Simulation summary

Calculations on SnMgSr [Pnma] with r2SCAN meta-GGA yield a mass per unit volume of 4.31 g/cm3, a formation energy ΔEcp relative to the most competing phases of -76 meV atom⁻¹, a crystal binding energy relative to isolated atoms of 2.92 eV/atom and a total density of states (TDOS) at EF of 0.02 per eV per atom. With r²SCAN, with independent particles, we obtain for Li2Cu3Ge [R-3m] a thin-film extinction coefficient (k) at λ = 248 nm of 1.95 and a real part of the film's complex refractive index at 248 nm of 1.24. With r2SCAN meta-GGA, we obtain for CuCa3Sr [P21/m] a shear modulus of elasticity of 7 GPa and a Young's modulus of elasticity of 18 GPa. Measurements on SbSiTe3 (R-3) find a band gap of 0.6 eV (powder, optical absorption edge). With HSE06 hybrid DFT, we obtain for SbSiTe3 [R-3] a calculated minimum direct band gap of 1.13 eV. Calculations on Ga2CuRh [Cmme] with r2SCAN meta-GGA yield a V/N of 13.4 Å3/atom. Calculations on defect chalcopyrite Ga2ZnTe4 [I-4] with an optimally tuned hybrid (PBE-based, with a spin-orbit correction) yield a calculated Eg,dir − Eg,fund (OT hybrid functional) of 0.08 eV. Calculations on Sr2LuPaO6 [P21/c] with Boltzmann equation in the hybrid HSE06 yield a fractional contribution of the wave-like channel to κph at room temperature (BTE, HSE06 force constants) of 12.62 %, a ratio of maximum to minimum directional lattice thermal conductivity at room temperature from the Boltzmann transport equation with HSE06 of 1.10, a lowest principal lattice thermal conductivity κ_lat at room temperature with the HSE06 hybrid functional of 3.32 W/mK, an average phonon linewidth as a percentage of frequency at room temperature from a BTE calculation at the HSE06 level of 3.06 % and a mean phonon thermal conductivity at room temperature from Boltzmann transport with the HSE06 hybrid functional of 3.48 W/mK. With HSE06 hybrid DFT, we obtain for NbMo2O6 [P42/mnm] a calculated minimum direct band gap of 1.01 eV.